First-principles data

Within r2SCAN+D3, C15 HfV<sub>2</sub> is found to have a local spin moment on V of 1.31 μ_B.
Experimentally, GeP (C2/m) has a volume of 20.75 Å³/atom (90 K, diffraction). Within r2SCAN0, monoclinic GeP (space group C2/m) is found to have a mean atomic volume of 22.9 A^3/atom.